Crystal  Space group  System  measured  Theory  Result
C<sub>10</sub>H<sub>6</sub>Cl<sub>2</sub>N<sub>2</sub>O<sub>4</sub>  P-1, #2  -  volume = 12.06 Å³/atom (200 K, diffraction)  HSE06+D3  atomic volume 12.0 Å3/atom
MgIr<sub>4</sub>Ga<sub>3</sub>  R-3m, #166  at 8 GPa  -  DFT-PBEsol  a 4.236 angstrom; lattice parameter c 20.70 angstrom; ρ<sub>calc</sub> 15.53 g cm⁻³; average nearest-neighbour interatomic distance 2.555 angstrom; Ir-site bond distance averaged over the first neighbor shell 2.693 angstrom